First-principles data

When NaO₃Ta [R3̄, rhombohedral] is calculated with DFT-PBEsol, the static permittivity is 12.4. In experiments on NaO3Ta (Pnma), the static permittivity is 113.8 (polycrystal, microwave measurement at 3.52 GHz).
When ilmenite NaSbO3 [R-3] is calculated with DFT-PBE, the static permittivity is 8.1.
When high-pressure rhombohedral ClKO₃ is calculated with DFT-PBEsol, the static permittivity is 5.8. In the lab, ClKO3 (P21/m) shows a static permittivity of 5.1 (298 K, at 2 MHz).
When Al₂InN₆Sc₃ [Cm, monoclinic] is calculated with DFT-PBEsol (remark: doubtful), the static permittivity is 38.1.